DFT results

In experiments on MgSiP2 (I-42d), the volume is 20.65 Å³/atom (diffraction). According to PW91, chalcopyrite MgSiP2 (I-42d) has a mean atomic volume of 21.6 Å^3/atom.
According to RPBE, Sn5Si3 (P-43m) has a mean atomic volume of 30.8 Å^3/atom.
According to PBE, MgZnSe2 (Pmc2_1, No. 26) has a mean atomic volume of 25.3 Å^3/atom.
Experimentally, GaNbO4 (C2) has a volume of 12.59 Å³/atom (diffraction). At the PBEsol level, gallium orthoniobate (GaNbO4) (I-4m2, No. 119) shows a mean atomic volume of 12.2 Å^3/atom.
Experimentally, PbTiO3 (P4mm) has a volume of 12.67 Å³/atom (158 K, diffraction). According to PBEsol, tetragonal perovskite lead(II) titanate has a mean atomic volume of 12.6 Å^3/atom.
In the lab, HfO2 (Pbca) shows a volume of 11.04 Å³/atom (diffraction). At the PBE level, HfO2 (Pbca) shows a mean atomic volume of 11.7 Å^3/atom.
At the PET-OMAD-S+D3(BJ) (machine-learned potential) level, MgCd2Zn3Se6 (P31m, No. 157) ([1-100] axis strained uniaxially by -1.2%) shows a mean atomic volume of 23.9 Å^3/atom.
At the LDA level, CaHgOS (P63mc) (+0.8% biaxial strain in the (0001) plane) shows a mean atomic volume of 19.1 Å^3/atom.